cubic SrZrO3; MACE-MPA-0 (machine-learned potential); shear modulus (Hill average) 87.84 GPa; Young's modulus (Hill average) 222.0 GPa; elastic constant C11 315.9 GPa; elastic constant C12 77.00 GPa; elastic constant C44 71.38 GPa; Poisson's ratio (Hill average) 0.264; vs measured: SrZrO3 (Pnma): Poisson's ratio = 0.25; SrZrO3 (perovskite, Pnma): Young's modulus = 170 GPa
Sr2PbSnO6 (P4/mmm, tetragonal); SevenNet-l3i5 (machine-learned potential); shear modulus (Hill average) 52.49 GPa; Young's modulus (Hill average) 137.3 GPa; elastic constant C11 233.8 GPa; elastic constant C12 62.01 GPa; elastic constant C13 61.88 GPa; elastic constant C33 234.5 GPa
Y2AlN3 (P-3m1, trigonal); PET-OMat-S (machine-learned potential); shear modulus (Hill average) 77.58 GPa; Young's modulus (Hill average) 202.0 GPa; elastic constant C11 288.1 GPa; elastic constant C12 131.4 GPa; elastic constant C13 83.52 GPa; elastic constant C33 356.3 GPa
EuZnSiSe4 (Ama2); PET-OMat-S (machine-learned potential); shear modulus (Hill average) 17.54 GPa; Young's modulus (Hill average) 44.17 GPa
AgBiF4 (R-3m, rhombohedral); PET-MAD-S 1.6+D3(BJ) (machine-learned potential); shear modulus (Hill average) 25.83 GPa; Young's modulus (Hill average) 69.17 GPa; elastic constant C11 132.0 GPa; elastic constant C12 62.36 GPa; elastic constant C13 49.13 GPa; elastic constant C33 83.12 GPa
Pd4GeSi3 (Cmc2_1, orthorhombic); PET-OMat-S (machine-learned potential); shear modulus (Hill average) 47.56 GPa; Young's modulus (Hill average) 127.7 GPa; Poisson's ratio (Hill average) 0.343; longitudinal speed of sound in a polycrystal 5.040 km/s; transverse speed of sound in a polycrystal 2.466 km/s; elastic Debye temperature 331.0 K
Be2BiI (P3m1, trigonal); r²SCAN+D3(BJ); shear modulus (Hill average) 11.59 GPa; Young's modulus (Hill average) 30.24 GPa; elastic constant C11 77.73 GPa; elastic constant C12 47.83 GPa; elastic constant C13 2.22 GPa
Pb3SnTi2O9 (Pmm2); DFT-PBEsol; shear modulus (Hill average) 35.25 GPa; Young's modulus (Hill average) 95.56 GPa
Ti2PbCN2 (P3m1, trigonal); MACE-MPA-0 (machine-learned potential); shear modulus (Hill average) 18.33 GPa; Young's modulus (Hill average) 52.29 GPa; elastic constant C11 229.8 GPa; elastic constant C12 135.1 GPa; elastic constant C13 55.64 GPa; elastic constant C33 156.7 GPa
tetragonal GeO2; DFT-r2SCAN; shear modulus (Hill average) 150.5 GPa; Young's modulus (Hill average) 380.9 GPa; elastic constant C11 345.3 GPa; elastic constant C12 209.4 GPa; elastic constant C13 193.2 GPa; vs measured: shear modulus = 150.8 GPa (rutile structure, 298 K, isotropic average), Young's modulus = 378 GPa (tetragonal, isotropic average), C11 = 337.2 GPa (rutile structure, 298 K), C12 = 188.2 GPa (single crystal, ultrasonics), C13 = 187.4 GPa (single crystal, ultrasonics)
SrHf7 (Pmm2); SevenNet-0 (machine-learned potential) (remark: doubtful: it relaxed to a cell whose proportions differ from the given one's by over 8%); shear modulus (Hill average) 16.85 GPa; Young's modulus (Hill average) 47.27 GPa
InB3P4 (P-43m, cubic), keeping the GaB3P4 lattice; MACE-MPA-0 (machine-learned potential); shear modulus (Hill average) 54.42 GPa; Young's modulus (Hill average) 148.0 GPa; elastic constant C11 221.8 GPa; elastic constant C12 153.3 GPa; elastic constant C44 74.22 GPa; Poisson's ratio (Hill average) 0.360
LiNbO3-type MnSnO3; SevenNet-l3i5 (machine-learned potential); shear modulus (Hill average) 60.36 GPa; Young's modulus (Hill average) 159.9 GPa
InGaAlP3 (P3m1, trigonal); DFT (LDA); shear modulus (Hill average) 44.72 GPa; Young's modulus (Hill average) 113.5 GPa; elastic constant C11 147.5 GPa; elastic constant C12 50.80 GPa; elastic constant C13 43.68 GPa
NiAg2 (I4/mmm); MACE-MPA-0 (machine-learned potential); shear modulus (Hill average) 37.36 GPa; Young's modulus (Hill average) 99.86 GPa; elastic constant C11 165.7 GPa; elastic constant C12 56.94 GPa; elastic constant C13 90.15 GPa; elastic constant C33 113.8 GPa
B4P2AsSb (R3m, rhombohedral); GFN1-xTB (tight binding); shear modulus (Hill average) 115.6 GPa; Young's modulus (Hill average) 275.6 GPa; elastic constant C11 318.4 GPa; elastic constant C12 68.70 GPa; elastic constant C13 58.02 GPa; elastic constant C33 337.7 GPa
Sr2CaTi2O7 (I4mm, tetragonal); rigid-ion Morse (force field); shear modulus (Hill average) 70.02 GPa; Young's modulus (Hill average) 180.4 GPa; elastic constant C11 223.4 GPa; elastic constant C12 95.31 GPa; elastic constant C13 104.0 GPa; elastic constant C33 225.2 GPa
TiGeO4 (Cmmm), at 5 GPa; DFT-PBEsol; shear modulus (Hill average) 120.1 GPa; Young's modulus (Hill average) 310.9 GPa
InY3Al2N6 (P3m1); PET-MAD-S 1.6 (machine-learned potential); shear modulus (Hill average) 46.68 GPa; Young's modulus (Hill average) 125.7 GPa; elastic constant C11 198.3 GPa; elastic constant C12 90.89 GPa; elastic constant C13 111.4 GPa; elastic constant C33 204.1 GPa
B2 NiAl; PET-MAD-S 1.6 (machine-learned potential); shear modulus (Hill average) 73.94 GPa; Young's modulus (Hill average) 189.4 GPa; elastic constant C11 185.2 GPa; elastic constant C12 123.6 GPa; elastic constant C44 131.0 GPa; vs measured: shear modulus = 71.5 GPa (B2, 298 K), Young's modulus = 188 GPa (B2, polycrystal, 298 K, stoichiometric), C11 = 211.5 GPa (B2), C12 = 135.4 GPa (single crystal), C44 = 116.8 GPa (single crystal)
LiCo4Au2Cd (Pmmm, orthorhombic); PET-OMat-S (machine-learned potential); shear modulus (Hill average) 41.43 GPa; Young's modulus (Hill average) 110.9 GPa
LuAuPF (R3m, rhombohedral); PET-MAD-S 1.6 (machine-learned potential); shear modulus (Hill average) 46.84 GPa; Young's modulus (Hill average) 127.4 GPa; elastic constant C11 269.1 GPa; elastic constant C12 178.9 GPa; elastic constant C13 68.46 GPa; elastic constant C33 229.6 GPa
Sr3SSe2 (P-6m2, hexagonal); PET-OMat-S+D3(BJ) (machine-learned potential); shear modulus (Hill average) 27.42 GPa; Young's modulus (Hill average) 68.46 GPa; elastic constant C11 75.78 GPa; elastic constant C12 30.02 GPa; elastic constant C13 25.50 GPa; elastic constant C33 95.82 GPa
Zn2NiO3 (P-3m1, trigonal), keeping the Mn2NiO3 lattice; DFT-PBE; shear modulus (Hill average) 52.09 GPa; Young's modulus (Hill average) 139.6 GPa; elastic constant C11 227.1 GPa; elastic constant C12 113.2 GPa; elastic constant C13 99.39 GPa; elastic constant C33 227.7 GPa